First-principles data

## ordered AlTe$_{0.5}$S$_{0.5}$ (space group #69), 3 GPa
r²SCAN results
atomic volume: 23 Å³ per atom

## fcc cobalt metal, under biaxial strain of -1.2% in the (001) plane
PBE results
atomic volume: 11 Å³ per atom
observed: unstrained Co (Fm-3m): volume 11.13 Å³/atom (291 K, diffraction)

## CaO$_{6}$SnSrTi (space group #47)
rigid-ion Morse (force field) results
atomic volume: 12 Å³ per atom

## ordered Mg$_{0.5}$Zn$_{0.5}$WO$_{4}$ (space group #3)
PBEsol results
atomic volume: 11 Å³ per atom

## CsCl-type indium monobismuthide
PBE results
atomic volume: 30 Å³ per atom
observed: InBi (P4/nmm): volume 29.88 Å³/atom (diffraction)

## BaLi$_{2}$O$_{7}$Ta$_{2}$ (space group #139), under uniaxial strain of -0.75% in the [110] direction
PET-OMat-S (machine-learned potential) results
atomic volume: 12 Å³ per atom

## 4H-zinc(II) sulfide, under biaxial strain of +0.5% in the (0001) plane
LDA results
atomic volume: 19 Å³ per atom
observed: unstrained ZnS (4-layer polytype, P63mc): volume 19.81 Å³/atom (diffraction)

## ordered InAs$_{0.2}$Sb$_{0.8}$ (space group #160)
PBEsol results
atomic volume: 33 Å³ per atom

## BaO$_{6}$PbZr$_{2}$ (space group #123), 9 GPa
PBEsol results
atomic volume: 14 Å³ per atom

## O$_{6}$TiZr$_{2}$ (space group #139)
PBEsol results
atomic volume: 10 Å³ per atom

## Co$_{3}$GeRuSi$_{3}$ (space group #146)
LDA results
atomic volume: 11 Å³ per atom

## LiW (space group #51)
PBE results
atomic volume: 16 Å³ per atom

## C$_{2}$SiZr (space group #8), under uniaxial strain of -3% in the [001] direction
PBE results
atomic volume: 12 Å³ per atom

## PAsO4 (space group Pnma)
LDA results
atomic volume: 12 Å³ per atom
observed: volume 12.71 Å³/atom (diffraction)

## 2H-carborundum (space group #186), wurtzite-type initial configuration
SevenNet-0 (machine-learned potential) results
atomic volume: 10 Å³ per atom
observed: volume 10.34 Å³/atom (diffraction)

## SbFeS3 (space group R3c)
PBEsol results
atomic volume: 17 Å³ per atom

## CoMnNi$_{6}$ (space group #123), under uniaxial strain of -2% in the [110] direction
PET-OMat-S (machine-learned potential) results
atomic volume: 11 Å³ per atom

## BiGa$_{3}$N$_{6}$Sc$_{2}$ (space group #156)
PET-MAD-S 1.6 (machine-learned potential) results
atomic volume: 11 Å³ per atom

## AlMg$_{2}$Tl (space group #216)
rSCAN results
atomic volume: 22 Å³ per atom

## Sr2TiSnO6 (space group I4/m), +1.6% uniaxial strain along [001]
rigid-ion Morse (force field) results
atomic volume: 13 Å³ per atom

## ordered WTiSi$_{1.5}$Ge$_{0.5}$ (space group #25), under biaxial strain of -2% in the (010) plane
PBEsol results
atomic volume: 14 Å³ per atom

## Sr2ZrSnO6 (space group Fm-3m)
PBEsol results
atomic volume: 14 Å³ per atom

## hexagonal boron nitride, under biaxial strain of -1.5% in the (0001) plane
GFN1-xTB (tight binding) results
atomic volume: 9 Å³ per atom
observed: unstrained BN (P63/mmc): volume 9.04 Å³/atom (diffraction)

## Ca2SbCl (space group P3m1)
PET-MAD-S 1.6 (machine-learned potential) results
atomic volume: 34 Å³ per atom